Simulation summary

DFT-LDA run on Pb2HgSn2S5 (space group R-3m) (remark: without LO-TO splitting) finished: maximum zone-center phonon frequency (no LO-TO splitting) = 237 cm⁻¹
GGA-PBEsol run on 6H-SiC (space group #186) (remark: without LO-TO splitting) finished: maximum zone-center phonon frequency (no LO-TO splitting) = 931 cm⁻¹; vs experiment: SiC (3-layer polytype, F-43m): highest zone-centre phonon = 795 cm⁻¹ (Raman)